Simulation summary

GaAlAsSb in P3m1 by DFT (LDA) => volume per atom 25 A^3/atom
ZrGe3O8 in No. 10 by rigid-ion Morse (force field) => volume per atom 10 A^3/atom
rock-salt SnSe in Fm-3m by AM05 => volume per atom 26 A^3/atom; vs measured: volume 27.27 Å³/atom (diffraction)
half-Heusler HfNiSi by DFT-PBE => volume per atom 16 A^3/atom
ZnSnBi2 in R3m by DFT-PBEsol => volume per atom 34 A^3/atom
open-framework elemental silicon (Si24) in No. 63 by DFT-PBE => volume per atom 22 A^3/atom; vs measured: Si (Fd-3m): volume 20.02 Å³/atom (diffraction)
NaBiS2 in Fdd2 by PBE+D3(BJ) => volume per atom 23 A^3/atom
Pb2Sb3AsO12 in No. 149 by DFT-PBEsol => volume per atom 14 A^3/atom
molybdenum (Mo) in No. 229 by DFT-PBE => volume per atom 16 A^3/atom; vs measured: volume 15.57 Å³/atom (diffraction)
CoRh2Al3 in No. 164 by DFT-PBE => volume per atom 13 A^3/atom
cadmium metastannate (CdSnO3) in No. 155 by MACE-MPA-0 (machine-learned potential) => volume per atom 13 A^3/atom
hexagonal H4NF by DFT (LDA) => volume per atom 9 A^3/atom; vs measured: volume 10.17 Å³/atom (diffraction)
WMoO6 in No. 38 by rVV10 => volume per atom 13 A^3/atom
CdHg2Zn5S8 in No. 6 by DFT (LDA) => volume per atom 21 A^3/atom
Hf3TiO8 in No. 42 by SevenNet-0 (machine-learned potential) => volume per atom 11 A^3/atom
orthorhombic nickel monogermanide in No. 62 by r²SCAN+rVV10 => volume per atom 13 A^3/atom; vs measured: volume 13.40 Å³/atom (diffraction)
SrPtIn2 in No. 63 by PET-OMat-S (machine-learned potential) => volume per atom 25 A^3/atom
HfSSe in No. 164 by DFT (LDA) => volume per atom 22 A^3/atom
TaNbP4 in No. 8 by DFT-PBEsol => volume per atom 16 A^3/atom
Zr2Ta3 in R-3m by SevenNet-0 (machine-learned potential) => volume per atom 20 A^3/atom
Mg7GeN6 in No. 72 by DFT-PBE => volume per atom 12 A^3/atom
NbTa3O8 in No. 10 by DFT-PBE => volume per atom 12 A^3/atom
In4AsP3 in No. 215 by r²SCAN+rVV10 => volume per atom 26 A^3/atom
SnSi2CGe2 in No. 44 by PET-OMat-S (machine-learned potential) => volume per atom 20 A^3/atom